1. CuWS₄ [P2/c, No. 13], at 6 gigapascals: PBEsol density of states within about 0.4 eV of the Fermi energy 0.482 states/eV per atom
2. Y₅NiTe₄ [I4/m, No. 87], same cell size and shape as Y₅NiSe₄: LDA density of states within about 0.2 eV of the Fermi energy 0.601 states/eV per atom
3. Ca2PbBiO6 [R3], -1% biaxial strain in the (10-10) plane: PBEsol volume 14.4 Å³/atom
4. C₄H₁₂Br₄FeAs [F4̄3m, No. 216], at 3 gigapascals: mBEEF magnetic moment per atom 0.23 μB per atom
5. ordered W₀.₅Mo₀.₅O₃, two-dimensional crystal, +1% in-plane biaxial strain: SCAN computed lowest direct band-gap energy E_dir 2.746 eV
6. InS [P63/mmc], at 8 GPa: LDA volume 21.9 Å³/atom; vs measured: InS (Pnnm) at ambient pressure: volume = 23.29 Å³/atom (diffraction)
7. Ag₁₂CuIn₃ [P4/mmm, No. 123], uniaxial [110] strain of -2.4%: r2SCAN unit-cell parameter a 4.104 Å, cell parameter along the c axis 16.73 Å, ρ_calc 10.04 g/cc, mean nearest-neighbor separation 2.844 Å, shortest Cu–neighbor distance in the first coordination shell 2.809 Å, longest Cu–neighbour distance in the first coordination sphere 2.938 Å
8. α-UO3 [P-3m1]: LAK (remark: doubtful: it includes the strain energy of another functional's geometry) ΔHf -3.37 eV atom⁻¹; vs measured: UO3 (orthorhombic): formation enthalpy = -1263.6 kJ/mol
9. Hf₃Ta₂Co₂ [C2/m, No. 12], at 8 gigapascals: MACE-MPA-0 (machine-learned potential) volume 16.5 Å³/atom
10. Au2In2Sb [P-3m1]: r2SCAN ΔHf -0.14 eV atom⁻¹
11. WNi₄Al₃ [I4/mmm, No. 139], uniaxial [001] strain of +2%: r2SCAN mean ε_trans -0.819 %
12. LaCmBr₃Cl₃ [P6̄, No. 174], +3% axial strain along [112̄0] at fixed cross-section: r²SCAN50 magnetic moment per atom 0.88 μB per atom
13. Zr3PdSi3 [C2/m]: r2SCAN density of states within about 0.4 eV of the Fermi energy 0.423 states/eV per atom
14. ZrTaAu8 [P4/m]: MACE-MPA-0 (machine-learned potential) (remark: without LO-TO splitting) maximum zone-center phonon frequency (no LO-TO splitting) 156 cm⁻¹
15. Mn (manganese) [P6₃/mmc, No. 194], at 15 gigapascals: PET-OMAD-S (machine-learned potential) volume 9.8 Å³/atom; vs measured: Mn (I-43m) at ambient pressure: volume = 12.20 Å³/atom (diffraction)
16. Kr (krypton) [Fm3̄m, No. 225], at 4 gigapascals: PBEsol0 computed lowest direct band-gap energy E_dir 9.477 eV; vs measured: Kr (solid, Fm-3m) at ambient pressure: band gap = 11.7 eV (20 K, optical absorption)